B2CCo2Y [I4/mmm, No. 139] by r²SCAN → largest local moment 1.03 μ_B, μ_0M 0.00 T, magnitude of the spin polarization at the Fermi level 0.00 %, energetic preference for ferromagnetism over the lowest-lying alternative ordering -38 meV per magnetic atom
NaCoAs [P4/nmm] by r2SCAN+rVV10 (remark: the magnetic order is undecided) → largest local moment 1.11 μ_B, μ_0M 0.00 T, magnitude of the spin polarization at the Fermi level 0.00 %, energetic preference for ferromagnetism over the lowest-lying alternative ordering -2 meV per magnetic atom
Sc6CoSb2 (scandium cobalt antimonide) [P-62m, No. 189] by r²SCAN → largest local moment 1.08 μ_B, μ_0M 0.20 T, magnitude of the spin polarization at the Fermi level 39 %, energetic preference for ferromagnetism over the lowest-lying alternative ordering 64 meV per magnetic atom
Sc2Se [Pnma] by r²SCAN (remark: the magnetic order is undecided) → largest local moment 0.19 μ_B, μ_0M 0.12 T, magnitude of the spin polarization at the Fermi level 20 %, energetic preference for ferromagnetism over the lowest-lying alternative ordering 3 meV per magnetic atom
Ni5O6 (nickel oxide) [C2/m, No. 12] by r²SCAN → largest local moment 1.56 μ_B, μ_0M 0.00 T, energetic preference for ferromagnetism over the lowest-lying alternative ordering -89 meV per magnetic atom
Pu3Al intermetallic [Pm-3m, No. 221] by r²SCAN → largest local moment 5.37 μ_B, μ_0M 2.04 T, magnitude of the spin polarization at the Fermi level 9 %, energetic preference for ferromagnetism over the lowest-lying alternative ordering 104 meV per magnetic atom
Cu5V2O10 (copper vanadium oxide) [P-1, No. 2] by r2SCAN+U (remark: the magnetic order is undecided) → largest local moment 0.70 μ_B, μ_0M 0.00 T, energetic preference for ferromagnetism over the lowest-lying alternative ordering -19 meV per magnetic atom
CuV5O12 (copper vanadium oxide) [C2, No. 5] by r2SCAN+U (remark: the magnetic order is undecided) → largest local moment 1.45 μ_B, μ_0M 0.10 T, energetic preference for ferromagnetism over the lowest-lying alternative ordering 1 meV per magnetic atom
cobalt fluoride [P42/mnm, No. 136] by r2SCAN+U → largest local moment 2.64 μ_B, μ_0M 0.00 T, energetic preference for ferromagnetism over the lowest-lying alternative ordering -12 meV per magnetic atom; vs measured: ordered moment 2.57 μB (rutile, powder, for Co, neutron diffraction)
Sc2RuAl3 intermetallic [P63/mmc, No. 194] by r2SCAN+rVV10 (remark: the magnetic order is undecided) → largest local moment 0.13 μ_B, μ_0M 0.05 T, magnitude of the spin polarization at the Fermi level 20 %, energetic preference for ferromagnetism over the lowest-lying alternative ordering 1 meV per magnetic atom
Ba3Mo2O7 (barium molybdenum oxide) [I4/mmm, No. 139] by HSE → largest local moment 0.95 μ_B, μ_0M 0.00 T
Sc10Ga3Sb3 (scandium gallium antimonide) [P-62m, No. 189] by r²SCAN (remark: the magnetic order is undecided) → largest local moment 0.09 μ_B, μ_0M 0.03 T, magnitude of the spin polarization at the Fermi level 9 %, energetic preference for ferromagnetism over the lowest-lying alternative ordering 1 meV per magnetic atom
BiINiO6 [P312, No. 149] by r2SCAN+U → largest local moment 1.69 μ_B, μ_0M 0.00 T, energetic preference for ferromagnetism over the lowest-lying alternative ordering -2 meV per magnetic atom
antiperovskite InNTi3 by r2SCAN+rVV10 → largest local moment 0.37 μ_B, μ_0M 0.00 T, magnitude of the spin polarization at the Fermi level 0.00 %, energetic preference for ferromagnetism over the lowest-lying alternative ordering -7 meV per magnetic atom
Zr3CoSi3 [C2/m] by r²SCAN → largest local moment 0.92 μ_B, μ_0M 0.00 T, magnitude of the spin polarization at the Fermi level 0.00 %, energetic preference for ferromagnetism over the lowest-lying alternative ordering -13 meV per magnetic atom
LiMn2(PO4)(P2O7) [C2] by r²SCAN (remark: the magnetic order is undecided) → largest local moment 3.24 μ_B, μ_0M 0.00 T, energetic preference for ferromagnetism over the lowest-lying alternative ordering 0.0 meV per magnetic atom
Ta2Cr2C3 [C2/m] by r²SCAN → largest local moment 1.32 μ_B, μ_0M 0.00 T, magnitude of the spin polarization at the Fermi level 0.00 %, energetic preference for ferromagnetism over the lowest-lying alternative ordering -55 meV per magnetic atom
MgV4O10 (magnesium vanadium oxide) [Amm2, No. 38] by r2SCAN+U → largest local moment 0.70 μ_B, μ_0M 0.00 T, energetic preference for ferromagnetism over the lowest-lying alternative ordering -7 meV per magnetic atom
Tb2MnSe4 [Fd-3m] by r²SCAN (remark: 4f moments left out) → largest local moment 4.37 μ_B, μ_0M 0.00 T, energetic preference for ferromagnetism over the lowest-lying alternative ordering -4 meV per magnetic atom
Sm3NiSi2 (samarium nickel silicide) [Pnma, No. 62] by r²SCAN (remark: 4f moments left out; the magnetic order is undecided) → largest local moment 0.10 μ_B, μ_0M 0.08 T, magnitude of the spin polarization at the Fermi level 43 %
Hf6In2N (hafnium indium nitride) [P-3m1, No. 164] by r²SCAN (remark: the magnetic order is undecided) → largest local moment 0.07 μ_B, μ_0M 0.08 T, magnitude of the spin polarization at the Fermi level 30 %, energetic preference for ferromagnetism over the lowest-lying alternative ordering 2 meV per magnetic atom
Ba2Cu2O10PtSrY2 [C2/m, No. 12] by r2SCAN+U → largest local moment 0.64 μ_B, μ_0M 0.00 T, energetic preference for ferromagnetism over the lowest-lying alternative ordering -3 meV per magnetic atom
CuNi3O6 (copper nickel oxide) [P-1, No. 2] by r2SCANh (remark: the magnetic order is undecided) → largest local moment 0.89 μ_B, μ_0M 0.11 T
LuWO4 (lutetium tungsten oxide) [P2/c, No. 13] by r2SCAN+U → largest local moment 0.40 μ_B, μ_0M 0.00 T, energetic preference for ferromagnetism over the lowest-lying alternative ordering -2 meV per magnetic atom
ZrV3O9 [Cc] by r2SCAN+U (remark: the magnetic order is undecided) → largest local moment 0.58 μ_B, μ_0M 0.05 T, energetic preference for ferromagnetism over the lowest-lying alternative ordering 0.0 meV per magnetic atom
Ca4IrO6 (calcium iridium oxide) [R-3c, No. 167] by r²SCAN (remark: the magnetic order is undecided) → largest local moment 0.46 μ_B, μ_0M 0.08 T, magnitude of the spin polarization at the Fermi level 100 %, energetic preference for ferromagnetism over the lowest-lying alternative ordering 3 meV per magnetic atom; vs measured: ordered moment 0.42 μB (for Ir, 4 K, neutron powder diffraction)
BCu2GaO5 ludwigite by r2SCANh → largest local moment 0.73 μ_B, μ_0M 0.00 T, energetic preference for ferromagnetism over the lowest-lying alternative ordering -6 meV per magnetic atom
Sr2NbO4 (strontium niobium oxide) [I4/mmm, No. 139] by GGA-PBEsol (remark: the magnetic order is undecided) → largest local moment 0.12 μ_B, μ_0M 0.00 T, magnitude of the spin polarization at the Fermi level 0.00 %, energetic preference for ferromagnetism over the lowest-lying alternative ordering -1 meV per magnetic atom
Na5Fe3Sb2O10 [P1] by r2SCAN+U (remark: the magnetic order is undecided) → largest local moment 3.43 μ_B, μ_0M 0.20 T, energetic preference for ferromagnetism over the lowest-lying alternative ordering -14 meV per magnetic atom
CuInCr4Te8 [F-43m] by r²SCAN → largest local moment 3.17 μ_B, μ_0M 0.37 T, magnitude of the spin polarization at the Fermi level 58 %, energetic preference for ferromagnetism over the lowest-lying alternative ordering 5 meV per magnetic atom
Fe3O8 [R-3, No. 148] by r2SCAN+U → largest local moment 3.86 μ_B, μ_0M 0.00 T, energetic preference for ferromagnetism over the lowest-lying alternative ordering -169 meV per magnetic atom
Nb2FeCo3 intermetallic [P63/mmc, No. 194] by r²SCAN → largest local moment 2.73 μ_B, μ_0M 0.00 T, magnitude of the spin polarization at the Fermi level 0.00 %, energetic preference for ferromagnetism over the lowest-lying alternative ordering -7 meV per magnetic atom